Calculated properties

NiAs-type TiS, -0.5% axial strain in the [0001] direction by optB88-vdW => density of states within about 0.2 eV of the Fermi energy 0.647 states/eV per atom, average vF 2.640 10⁵ m/s
Ta₂WGe₆ in C222, no. 21, at the lattice parameters of V₂WGe₆ by DFT-r2SCAN => density of states within about 0.2 eV of the Fermi energy 0.256 states/eV per atom
La₂Co₃ in Cmce, no. 64, +2% axial strain in the [100] direction by DFT-PBE => density of states within about 0.2 eV of the Fermi energy 0.973 states/eV per atom, spin polarization around the Fermi energy -27.65 %, largest on-site spin moment 0.840 μ_B, strain energy 1.034 meV atom⁻¹, σ (uniaxial, tension positive) 0.868 GPa [observed: unstrained La2Co3 (Cmce): ordered moment = 0.35 μB (powder, for Co, neutron diffraction)]
infinite-layer CaCuO₂ by DFT-PBEsol => density of states within about 0.2 eV of the Fermi energy 0.176 states/eV per atom, average vF 6.695 10⁵ m/s
FePt₂Ni in P4/mmm, no. 123, +1% axial strain in the [001] direction by revPBE => density of states within about 0.2 eV of the Fermi energy 0.794 states/eV per atom, average vF 3.710 10⁵ m/s, spin polarization around the Fermi energy -53.66 %, largest on-site spin moment 3.190 μ_B
Ta₂Se in P4/nmm, no. 129 by r2SCAN+rVV10 => density of states within about 0.2 eV of the Fermi energy 0.517 states/eV per atom
TaWS₃Se, two-dimensional structure, uniaxial strain εyy = -2%, y in-plane and ⊥ shortest lattice vector by r2SCAN+rVV10 => density of states within about 0.2 eV of the Fermi energy 0.456 states/eV per atom
IrCo in R3̄m, no. 166, +1.6% axial strain in the [112̄0] direction by DFT-PBE (remark: not the ground state) => density of states within about 0.2 eV of the Fermi energy 1.428 states/eV per atom, average vF 3.818 10⁵ m/s, spin polarization around the Fermi energy -14.11 %, largest on-site spin moment 1.541 μ_B, strain energy 4.090 meV atom⁻¹, σ (uniaxial, tension positive) 6.311 GPa
HfTiN in Pmn2₁, no. 31, +0.8% axial strain in the [010] direction by DFT-PBE => density of states within about 0.2 eV of the Fermi energy 0.475 states/eV per atom
Zr2CN in C2/m by DFT-PBE => density of states within about 0.2 eV of the Fermi energy 0.262 states/eV per atom
MoReS₃Se in P3m1, no. 156, (0001) plane strained biaxially by -1.5% by optB88-vdW => density of states within about 0.2 eV of the Fermi energy 0.339 states/eV per atom
ordered Ba₀.₅Sr₀.₅ZrTe₃ in P6̄m2, no. 187 by revPBE => density of states within about 0.2 eV of the Fermi energy 0.420 states/eV per atom
NbW in Pm-3m, at 12 GPa by DFT-PBE (remark: doubtful: the k-mesh, or the interpolation on it, may be too coarse) => density of states within about 0.2 eV of the Fermi energy 0.560 states/eV per atom, H − H(Cmmm) 12.23 meV atom⁻¹
PtCuIn in F4̄3m, no. 216 by DFT-r2SCAN => density of states within about 0.2 eV of the Fermi energy 0.384 states/eV per atom, average vF 10.07 10⁵ m/s
Mg₂Ag₃Zn in R3̄m, no. 166 by DFT-PBE => density of states within about 0.2 eV of the Fermi energy 0.361 states/eV per atom
ordered Sn₀.₂₅Si₀.₂₅Ge₀.₅ in R3m, no. 160, -1.2% axial strain in the [0001] direction by DFT (LDA) => density of states within about 0.2 eV of the Fermi energy 0.067 states/eV per atom
ZnSe in P6₃/mmc, no. 194 by DFT-PBE (remark: doubtful) => density of states within about 0.2 eV of the Fermi energy 0.090 states/eV per atom
NiAs-type TiAs in P6₃/mmc, no. 194 by DFT-PBEsol => density of states within about 0.2 eV of the Fermi energy 0.822 states/eV per atom, average vF 2.733 10⁵ m/s
Ru₂Co₃Ni₃ in P4̄m2, no. 115, at the lattice parameters of Fe₂Co₃Ni₃ by PW91 => density of states within about 0.2 eV of the Fermi energy 1.462 states/eV per atom, spin polarization around the Fermi energy -7.25 %, largest on-site spin moment 1.080 μ_B
Zr₄CN₂ in I4/mmm, no. 139 by DFT-PBEsol => density of states within about 0.2 eV of the Fermi energy 0.508 states/eV per atom
PdWSe₄ in P2/m, no. 10 by rev-vdW-DF2 => density of states within about 0.2 eV of the Fermi energy 0.592 states/eV per atom
epsilon-Ag3Sn in Pmmn by BLYP => density of states within about 0.2 eV of the Fermi energy 0.301 states/eV per atom
WC-type TaAs by DFT-PBEsol => density of states within about 0.2 eV of the Fermi energy 0.142 states/eV per atom
ordered PtNiGe₀.₅Si₁.₅ in Pm, no. 6, (001) plane strained biaxially by +0.8% by DFT-PBEsol => density of states within about 0.2 eV of the Fermi energy 0.235 states/eV per atom, strain energy 1.473 meV atom⁻¹, average in-plane stress (tensile positive) 2.161 GPa